Simulation summary

Sc2NS (No. 194) by r2SCAN+D3(BJ) → E_f -2.24 eV per atom
Mn2TmGe2 (No. 139) by GGA-PBEsol → density of states N(E) averaged over approximately EF ± 0.2 eV 2.440 states/eV per atom, spin polarization ratio near the Fermi energy -80.67 %, largest on-site spin moment 2.030 μB [lab value: ordered moment 6.63 μB (polycrystal, for Tm, 2 K, neutron powder diffraction)]
LiCO2 (P21/c), neutral O vacancy (site 2 of 2), 32-atom cell by HSE (remark: doubtful) → calculated width of the largest electronic gap close to EF 2.977 eV
Sr3PSb (Pmmn) by r²SCAN → K0 37 GPa
NbNi2Al5 (I4/mmm) by MACE-MPA-0 (machine-learned potential) (remark: without LO-TO splitting) → ω_max(Γ) 371 cm^-1
(110) MnCs2Cl6 surface (No. 225), film thickness 7.2 Å by HSE → conduction band minimum below the vacuum level 5.27 eV
IrPd2Te6 (P-31m) by r²SCAN → mean atomic volume 25.1 Å³/atom
(100) Cr8N surface (No. 136), film thickness 4.1 Å by HSE12 (remark: doubtful: it includes the strain energy of another functional's geometry) → surface energy σ 3.58 J/m²
GeBi2Te4 (No. 166), gold substitutional on germanium, 1-in-4 replacement by BEEF-vdW (remark: doubtful: it includes the strain energy of another functional's geometry) → substitution energy E_sub 0.79 eV
NiPt2Co (No. 25) by HSEsol (remark: doubtful: the cells may be in different spin or electronic states, so their differences needn't come from the stated change) → density of states N(E) averaged over approximately EF ± 0.2 eV 0.390 states/eV per atom, spin polarization ratio near the Fermi energy -39.92 %, largest on-site spin moment 2.377 μB
GdBi (Fm-3m), (001) surface, 12.6 Å film by r²SCAN → magnetic moment 3.50 Bohr magnetons per atom
Ga2ZnV, (100) slab, ≈9 Å thick, V → Mo substitution at the outermost V sites by HSE → calculated band gap 0.00 eV
GaBNP, freestanding sheet by r²SCAN → conduction band minimum below the vacuum level 3.89 eV
Ag2SrBaSb2 (No. 164), neutral antimony monovacancy, 24-atom supercell by HSE → calculated E_gap (HOMO-LUMO) 0.000 eV
Sr2CoPdN (P4/mmm), Ba substituting for Sr, 1 in 12 by GGA-PBEsol → substitution energy E_sub 0.25 eV
Cr7Mo6 (No. 166) by DFT-LDA → calculated band gap 0.00 eV